CrSi17N24 (space group Pm) by HSE06 hybrid DFT → theoretical band gap 2.87 eV
NaSbTe2 (space group R-3m) by r2SCAN meta-GGA → theoretical band gap 0.97 eV [expt.: NaSbTe2 (alloy, Fm-3m): band gap 0.47 eV]
Ag3TaSe2S2 (space group C2) by HSE06 hybrid DFT → theoretical band gap 1.70 eV
HfTaC (space group Pnma) by revTPSS → theoretical band gap 0.00 eV
Mg3ZnSe4 (space group Pmn21) by G0W0 with spin-orbit coupling → theoretical band gap 3.99 eV
MgMnB2O5 (space group P-1) by HSE06 hybrid DFT → theoretical band gap 5.07 eV
Ag2CuPTe4 (space group I-4) by HSE06 hybrid DFT → theoretical band gap 0.48 eV
CoS (space group F-43m) by r2SCAN meta-GGA → theoretical band gap 0.75 eV
Tb2AuSb4 (space group P-4m2) by r²SCAN+rVV10 (remark: 4f levels left out) → theoretical band gap 0.00 eV
wurtzite InN (space group P63mc) by HSEsol → theoretical band gap 0.74 eV [expt.: band gap 0.7 eV (wurtzite, 298 K, approximate)]
Fe2CoAl8 (space group C2/m) by r2SCAN meta-GGA → theoretical band gap 0.00 eV
Tl24SrZn7Cl40 (space group I-4m2) by HSEsol → theoretical band gap 3.82 eV
RhAsSe (space group P213) by DD-r²SCANH with spin-orbit coupling → theoretical band gap 1.34 eV
Ba3FeNb2O9 (space group P-3m1) by r2SCAN meta-GGA → theoretical band gap 0.00 eV
YSc3O6 (space group P21/m) by HSE06 hybrid DFT → theoretical band gap 4.26 eV
Mn2Ti3O8 (space group C2/m) by HSE06 hybrid DFT → theoretical band gap 3.00 eV
Ge4Te3Se (space group P2/c) by G0W0 with spin-orbit coupling → theoretical band gap 0.50 eV
orthorhombic LaFeO3 by HSE06 hybrid DFT → theoretical band gap 3.64 eV
Cd3BeS4 (space group I-42m), start: HSE06 by GW (G0W0 from HSE06) → theoretical band gap 3.39 eV
ilmenite-type MnSnO3 (space group R-3) by r²SCAN+U → theoretical band gap 1.55 eV
GeAs4S8 (space group F-43m) by HSE06 hybrid DFT → theoretical band gap 1.46 eV
Ba2ZnS3 (space group Pnma) by HSE06 hybrid DFT → theoretical band gap 2.99 eV [expt.: band gap 3.18 eV (powder, optical absorption spectrum)]
hexagonal Al4SiC4 by DD-RSH-CAM → theoretical band gap 2.10 eV [expt.: band gap 2.4 eV (hexagonal, single crystal, UV-Vis-NIR transmittance)]
rhombohedral BiAlO3 (space group R3c) by G0W0 with spin-orbit coupling → theoretical band gap 3.95 eV
RbYS2 (space group R-3m) by DD-r²SCANH with spin-orbit coupling → theoretical band gap 4.06 eV [expt.: RbYS2 (R-3m): band gap 4.04 eV (doped, band edge in photoluminescence excitation)]
Pb3TiO5 (space group P21) by r²SCANh → theoretical band gap 3.62 eV
MoN2 (space group Fd-3m) by DD-r²SCANH with spin-orbit coupling → theoretical band gap 0.66 eV
zinc blende MgSe, start: r²SCAN by GW (G0W0 from r²SCAN) → theoretical band gap 4.63 eV [expt.: band gap 4.05 eV (zinc blende, 300 K)]
Al2SnS4 (space group Cccm) by HSE06 hybrid DFT → theoretical band gap 2.60 eV
orthorhombic perovskite LaScO3 by HSE06 hybrid DFT → theoretical band gap 5.85 eV [expt.: band gap 6.0 eV (onset of optical conductivity)]
Hf2CuN (space group P63/mmc) by HSE06 hybrid DFT → theoretical band gap 0.00 eV
HoP5 (space group P21/m) by an optimally tuned hybrid (remark: 4f levels left out) → theoretical band gap 0.63 eV